First-principles data

Formula & Symmetry & Case & Method & Remark & Result & experimental value \\
\hline
PtLaSbO6 & P-31m & - & BEEF-vdW & - & ΔEf -1.79 eV per atom & - \\
p-chloranil (C6Cl4O2) & - & - & rVV10 & doubtful & CBM effective mass 3.51 m0 & - \\
BeAs2 & C2/c & at 8 GPa & TM & doubtful & CBM effective mass 0.37 m0 & - \\
Li2FeGaF7 & Imma & - & r2SCAN meta-GGA & - & largest single-site spin moment (m_max) 3.690 Bohr magnetons & - \\
Ga2S2Te & I4_1md & -0.5% uniaxial strain along [100] & DSH & - & computed smallest direct gap 3.592 eV & - \\
Pd8Li & I4/mmm & - & GGA-PBEsol & without LO-TO splitting & top zone-centre optical mode 374 cm^-1 & - \\
K2LuCeF8 & P4/mmm & - & SevenNet-0 (machine-learned potential) & - & c44 16.52 GPa; Voigt-Reuss-Hill Poisson ratio ν_VRH 0.288; longitudinal sound speed in the polycrystalline material 4.287 km s⁻¹; transverse wave speed cT in a polycrystalline solid 2.338 km s⁻¹; ΘD (elastic) 307.9 K & - \\
SeO2 & P4_2/mbc & at 3 GPa & r²SCAN+D3(BJ) & - & V/N 13.4 Å^3/atom & SeO2 (P42/mbc) at ambient pressure: volume = 14.65 Å³/atom (173 K, diffraction) \\
Ga2Al3PAs4 & Imm2 & on the lattice of In2Al3PAs4 & r2SCAN meta-GGA & - & CBM effective mass 0.09 m0 & - \\
BeMg3S2Te2 & R3m & - & SG4 & - & bulk modulus B0 51 GPa & - \\
Pd4Zr2HfAs4 & Pm & - & r2SCAN meta-GGA & - & ΔEf -0.92 eV per atom & - \\
HfLuNO2 & Imma & - & r2SCAN meta-GGA & - & V/N 12.7 Å^3/atom & - \\
PbSi8C & R3m & - & GGA-PBEsol & - & ΔEf 0.36 eV per atom & - \\
NiSi2 & Fm-3m & - & rSCAN & - & average DOS within approximately ±0.2 eV of the Fermi level 0.271 states/eV per atom; average electron speed at the Fermi level 7.202 10⁵ m/s & - \\
KNaBeGeCl6 & R3 & +2% biaxial strain in the (0001) plane & HSE06 hybrid DFT & - & a-axis length 6.952 Å; length of lattice vector c 21.34 Å; D_calc 1.988 g/cm3; average distance from each atom to its closest neighbor 2.321 Å; shortest Na–neighbor distance in the first coordination shell 2.886 Å; maximum first-shell Na–neighbour separation r_max 2.982 Å & - \\
Hf2VS2Se4 & P-3m1 & - & HSE06+D3(BJ) & - & ΔEf -1.39 eV per atom & - \\